Co9S8 (Fm-3m): calculated and measured properties

Formation energy: calculated: r2SCAN meta-GGA -0.43 eV/atom; DFT (PBE) -0.483 eV/atom; r2SCAN+rVV10 -0.449 eV/atom | measured: -820 kJ/mol, or -0.5 eV/atom (formation enthalpy)
Lattice constant a: calculated: DFT (PBE) 9.789 Å; r2SCAN meta-GGA 9.716 Å | measured: 9.973 Å (cobalt pentlandite, natural mineral, some Fe and Ni replacing Co); 9.932 Å (pentlandite type, cubic); 9.91 Å (D8_9); 9.928 Å (cubic, Co-rich limit)
Band gap: calculated: TPSS 0.00 eV; HSE06 hybrid DFT 0.00 eV; r2SCAN meta-GGA 0.00 eV; DFT (PBEsol) 0.00 eV; LAK 0.00 eV; DFT-LDA 0.00 eV; WC 0.00 eV; DFT (PBE) 0.00 eV; r2SCAN+rVV10 0.00 eV; revTPSS 0.00 eV | measured: 0 eV (metallic, no gap)
Cohesive energy: calculated: r2SCAN meta-GGA 4.32 eV/atom; r2SCAN+rVV10 4.54 eV/atom; DFT (PBE) 4.58 eV/atom; the RPA on formation and cohesion (on r2SCAN's orbitals) 3.91 eV/atom | measured: 4.23 eV per atom
Volume: calculated: PET-OMAD-S (machine-learned potential) 13.15 Å³/atom; r2SCAN meta-GGA 13.52 Å³/atom; DFT (PBEsol) 13.19 Å³/atom; DFT (PBE) 13.8 Å³/atom; r2SCAN+rVV10 13.33 Å³/atom; MACE-MPA-0 (machine-learned potential) 13.86 Å³/atom; PET-OMat-S (machine-learned potential) 13.97 Å³/atom; DFT-LDA 12.91 Å³/atom | measured: 14.39 Å³/atom (diffraction)
Density: calculated: r2SCAN meta-GGA 5.69 g/cm³; r2SCAN+rVV10 5.76 g/cm³; DFT (PBE) 5.57 g/cm³ | measured: 5.34 g/cm³ (pentlandite, X-ray cell); 5.321 g/cm³ (pycnometry); 5.22 g/cm³ (cobalt pentlandite, natural mineral, some Fe and Ni replacing Co)